Crystal & Space group & System & measured & Functional & Remark & Result \\
\hline
SbBO3 & P-1 & - & - & HSE06+D3(BJ) & - & calculated direct band gap 4.861 eV; directional harmonic mean hole mass ⟨1/m_h*⟩⁻¹ 1.506 m₀ \\
(11-20) KNaTeBr6 surface & P312 & 7.3 Å thick film & - & HSE06 & - & calculated direct band gap 2.977 eV \\
GaAlBAs3 & Cm & - & - & r2SCAN & - & calculated direct band gap 1.298 eV \\
CsK2AsO4 & I-42m & - & - & HSE03 & - & calculated direct band gap 4.981 eV; directional harmonic mean hole mass ⟨1/m_h*⟩⁻¹ 3.593 m₀ \\
InGa4AsSb4 & R3m & (11-20) surface, 6.5 Å film & - & HSE06 & - & calculated direct band gap 0.945 eV \\
In3GaNAs3 & Cm & (010) surface, 6.0 Å film & - & HSE06 & - & calculated direct band gap 1.356 eV \\
AgBi2O3F & P21/m & - & - & HSE06 & - & calculated direct band gap 3.210 eV \\
(11-20) MgCd4S3Se2 surface & R3m & 6.3 Å thick film & - & HSE06 & - & calculated direct band gap 2.716 eV \\
TiP2O6F2 & P-3 & 2D sheet, 1L & - & HSE06+D3 & - & calculated direct band gap 5.018 eV \\
(010) IrPTe surface & Pca21 & 6.1 Å thick film & - & GW (G₀W₀@r2SCAN) & - & calculated direct band gap 1.715 eV \\
Ag2ZnGeS4 & Pmn21 & (110) surface, 10.2 Å film & bulk Ag2ZnGeS4 (tetragonal, I-42m): band gap 2.5 eV & HSE06 & - & calculated direct band gap 2.568 eV \\
(001) α-sodium metavanadate surface & C2/c & 11.1 Å thick film & bulk NaVO3 (C2/c): band gap 3.1 eV (powder, 295 K, diffuse reflectance) & WC & - & calculated direct band gap 3.111 eV \\
MgTi3O6 & - & (11-20)-oriented slab, approximately 8 Å thick, indexed in the unit cell of the ordered structure & - & HSE06 & - & calculated direct band gap 0.861 eV \\
(100) InAl2P2Sb surface & I-4m2 & 6.2 Å thick film & - & HSE06 & - & calculated direct band gap 1.008 eV \\
YWN3 & Cmcm & - & - & r2SCAN & - & calculated direct band gap 1.818 eV \\
(010) CsNa2H3 surface & Immm & 9.5 Å thick film & - & LDA & - & calculated direct band gap 2.554 eV \\
LiVF6 & C2/m & - & - & HSE06 & - & calculated direct band gap 5.036 eV \\
TlCdBr3 & Pnma & - & - & PBEsol & - & calculated direct band gap 2.613 eV \\
(110) ScInZnSe3 surface & Cmcm & 3.7 Å thick film & - & optPBE-vdW & - & calculated direct band gap 1.243 eV \\
Sb2OS2 (antimony oxysulfide) & Cmc21 & (100) surface, 7.7 Å thick film & - & HISS+SOC & doubtful: the cells may differ in a second way, such as a distortion that only some of them made, so their differences needn't come from the stated change & calculated direct band gap 2.470 eV \\
(11-20) ZnHfN2 surface & P3m1 & 9.7 Å thick film & - & HSE06 & - & calculated direct band gap 3.117 eV \\
(11-20) Ca4MgTe5 surface & R-3m & 6.6 Å thick film & - & HSEsol & - & calculated direct band gap 1.544 eV \\
In2ZrI6 & R-3 & 2D sheet, 3-layer stack & - & HSE06 & - & calculated direct band gap 2.003 eV \\
CsPbI3 (cesium lead iodide) & Cmcm & (100) surface, 9.4 Å thick film & - & HSE06 & - & calculated direct band gap 2.972 eV \\